Simulation summary

Experimentally, CuCrO2 (P63/mmc) has a volume of 10.92 Å³/atom (diffraction). Calculations on CuCrO$_{2}$ in No. 194 with r2SCAN+U yield a volume per atom of 10.9 Å³/atom.
Calculations on AgAsOF$_{4}$ in No. 82 with r2SCAN+rVV10 yield a volume per atom of 13.2 Å³/atom.
Calculations on CaZnOS in No. 186 with r2SCAN yield a volume per atom of 17.3 Å³/atom.
Calculations on Cs$_{2}$Na$_{2}$HgSe$_{2}$ in No. 156 with r2SCAN yield a volume per atom of 40.5 Å³/atom.
With HSE06+D3, we obtain for PSI in No. 14 a volume per atom of 26.8 Å³/atom.
Calculations on Rb$_{2}$PbBr$_{6}$ in No. 87 with r2SCAN yield a volume per atom of 35.7 Å³/atom.
With r2SCAN, we obtain for MgNb2W2O12 in R3 a volume per atom of 12.5 Å³/atom.
Calculations on ThBiPo in No. 129 with r2SCAN+rVV10 yield a volume per atom of 32.5 Å³/atom.
Calculations on Ta4NiSi in P4/nbm with LDA yield a volume per atom of 15.2 Å³/atom.
Calculations on Al6B19O30N5 in Cm with r2SCAN yield a volume per atom of 7.7 Å³/atom.
Calculations on PbHfSe$_{3}$ in No. 62 with r2SCAN+rVV10 yield a volume per atom of 26.7 Å³/atom.
Calculations on Pt$_{2}$AgIn in No. 139 with r2SCAN yield a volume per atom of 16.7 Å³/atom.